When Hf4MoSe8Te2 in P3m1 is calculated with rev-vdW-DF2, the volume is 24.7 Å³ per atom. We ran PBEsol on beta-USi2 in P6/mmm (+3% biaxial strain in the (10-10) plane) and found that its net magnetic moment is 0.55 μB per atom. When K2BaIrO4 in I-4m2 is calculated with LDA (remark: doubtful: it includes the strain energy of another functional's geometry), the formation energy is -1.82 eV per atom. When MgCd6S7 in R3m (+0.75% biaxial strain in the (0001) plane) is calculated with HSE06, the lattice constant a is 4.178 Å, the lattice constant c is 70.36 Å, the density is 4.325 g/cm³, the mean distance to the nearest neighbour is 2.533 Å, the shortest distance from Cd to its first shell of neighbours is 2.550 Å and the longest distance from Cd to its first shell of neighbours is 2.559 Å. When Ti2GaC in R3m (-1% uniaxial strain along [1-100]) is calculated with LDA, the density of states within about 0.2 eV of the Fermi level is 0.337 states/eV per atom and the mean Fermi velocity is 4.245 10⁵ m/s. We ran LDA on V2SiN2S2 in P-6m2 (remark: doubtful: it includes the strain energy of another functional's geometry) and found that its formation energy is -1.18 eV per atom. We ran TM on In4NAs3 in P3m1 and found that its volume is 24.7 Å³ per atom. When TaW3Se8 in P-6m2 is calculated with r2SCAN (remark: doubtful: it includes the strain energy of another functional's geometry), the formation energy is -0.69 eV per atom. We ran GAM on In4GaSb2As3 in Cm (-0.5% biaxial strain in the (100) plane) and found that its volume is 32.3 Å³ per atom. When NiGaSe2 in P-4m2 (at 6 GPa) is calculated with r2SCAN, the lattice constant a is 3.731 Å, the lattice constant c is 5.594 Å, the density is 6.108 g/cm³, the mean distance to the nearest neighbour is 2.301 Å, the shortest distance from Ga to its first shell of neighbours is 2.398 Å and the longest distance from Ga to its first shell of neighbours is 2.398 Å. We ran SOGGA11 on VP in I4_1md and found that its volume is 14.1 Å³ per atom. Experimentally, VP (P63/mmc) has a volume of 13.62 Å³/atom (diffraction). We ran PBEsol on δ′-NbN in P6_3/mmc (+1.5% uniaxial strain along [11-20]) and found that its density of states within about 0.2 eV of the Fermi level is 0.212 states/eV per atom, its mean Fermi velocity is 4.727 10⁵ m/s, its energy relative to the unstrained cell is 3.697 meV/atom and its uniaxial stress, positive in tension is 7.536 GPa. When HfCuSn in Pnma is calculated with r2SCAN, the volume is 18.2 Å³ per atom. When Ni7AlGe2 in I4/mmm is calculated with MACE-MPA-0 (machine-learned potential), the volume is 12.7 Å³ per atom. We ran HSE06 on IrCuS4 in Cmmm (remark: doubtful: it relaxed to a cell whose proportions differ from the given one's by over 8%) and found that its calculated band gap is 0.00 eV. When ScNbN2 in P3m1 is calculated with PET-OMAD-S (machine-learned potential), the shear modulus (Hill average) is 140.5 GPa, the Young's modulus (Hill average) is 353.4 GPa, the highest zone-centre vibration of the computed cell is 683.0 cm⁻¹, the energy relative to the P63/mmc order is 211.6 meV/atom, the Poisson's ratio (Hill average) is 0.258 and the longitudinal speed of sound in a polycrystal is 8.190 km/s. When RaAg2SiS4 in I222 (on the lattice of RaAg2SiSe4) is calculated with mBEEF, the calculated smallest direct gap is 2.327 eV. We ran CHGNet 0.3.0 (machine-learned potential) on beta-Cr2N in P-31m (-2.4% uniaxial strain along [0001]) and found that its energy relative to the unstrained cell is 1.701 meV/atom and its uniaxial stress, positive in tension is -2.385 GPa. We ran PBEsol+D3 on C20H20F6O4PS12 in P-1 (at 0.5 GPa) and found that its calculated band gap is 0.00 eV. We ran MVS on RbYSe2 in R-3m and found that its calculated smallest direct gap is 3.405 eV. When Rh2Pt7 in Fmmm is calculated with LDA (remark: doubtful: it includes the strain energy of another functional's geometry), the formation energy is 0.00 eV per atom. We ran r2SCAN+D4 on C2H5F6N2Bi in P21/c and found that its static dielectric constant is 5.4. We ran SevenNet-0 (machine-learned potential) on PdF2 in P4_2/mnm (on the lattice of NiF2) and found that its lowest optical phonon at the zone centre (negative if imaginary) is -160.3 cm⁻¹. When Hg4ZnSeTe4 in Cm (on the lattice of Cd4ZnSeTe4) is calculated with PET-MAD-S 1.6 (machine-learned potential), the bulk modulus is 44 GPa. When ZnAlInS2Te2 in C2 is calculated with r2SCAN, the lattice constant a is 8.143 Å, the lattice constant b is 11.04 Å, the lattice constant c is 5.936 Å, the density is 4.502 g/cm³, the mean distance to the nearest neighbour is 2.418 Å and the β of the conventional cell is 133.3 °. We ran PET-MAD-S 1.6+D3(BJ) (machine-learned potential) on Sc2H2FBr3 in P3m1 and found that its volume is 16.7 Å³ per atom. We ran PBEsol on NaGaTe2 in Cccm and found that its formation energy is -0.49 eV per atom. When AlRuNi2C in P4/mmm is calculated with r2SCAN, the density of states within about 0.2 eV of the Fermi level is 0.466 states/eV per atom. When weberite-type La3NbO7 in Pnma (-1.2% biaxial strain in the (100) plane) is calculated with PET-OMat-S (machine-learned potential), the volume is 15.3 Å³ per atom. Measurements on unstrained La3NbO7 (Pnma) find a volume of 14.94 Å³/atom (diffraction). When C14H24Si2 in C2/m (at 1.5 GPa) is calculated with HSE06+D3 (remark: doubtful), the mean electron effective mass is 1.92 electron masses. We ran PBEsol+D3(BJ) on Ge2H8N2 in P21/c and found that its mean electron effective mass is 0.65 electron masses. When PtCuPTe2 in Cmc2_1 is calculated with PBEsol, the elastic Debye temperature is 230.4 K.